Simulation summary

BaHf2O6Pb (space group #123), biaxially strained by -2.4% in the (001) plane | HSE06@PBE | calculated VBM–CBM gap 4.61 eV
ClGe4H4N, 2D slab | DFT-LDA (remark: doubtful) | valence band maximum below the vacuum level 4.82 eV
Li2AgSn (space group F-43m) | PET-MAD-S 1.6 (machine-learned potential) | mean atomic volume 17.5 Å³ per atom [experiment: volume 17.58 Å³/atom (diffraction)]
α-Si3N4 (space group P31c) | r²SCAN+D3(BJ)-ATM | mean atomic volume 10.4 Å³ per atom [experiment: volume 10.49 Å³/atom (diffraction)]
hafnium nitride (space group #194), +3.6% uniaxial deformation along [0001], cell otherwise fixed | r²SCAN | density of states within about 0.2 eV of the Fermi energy 0.288 states/eV per atom | strain-induced change in total energy 25.79 meV per atom | σ (uniaxial, tension positive) 19.41 GPa
Au2I6LiSb (space group #83) | PBE+D3(BJ) | E_f -0.24 eV atom⁻¹
magnesium oxide, 2D slab | GGA-PBE | valence band maximum below the vacuum level 4.93 eV
Bi2ClSb (space group #166) | PET-OMat-S (machine-learned potential) | mean atomic volume 29.5 Å³ per atom
C2GeTi3 MAX phase | GGA-PBEsol | mean atomic volume 12.0 Å³ per atom
Mo3W2 (space group #166), 5 GPa | GGA-PBE | density of states within about 0.2 eV of the Fermi energy 0.762 states/eV per atom
CN2Ti3 (space group #63) | r²SCAN | E_f -1.70 eV atom⁻¹
C2Rh6ScSe2 (space group #6), biaxially strained by +3% in the (010) plane | GGA-PBEsol (remark: doubtful) | strain-induced change in total energy 10.96 meV per atom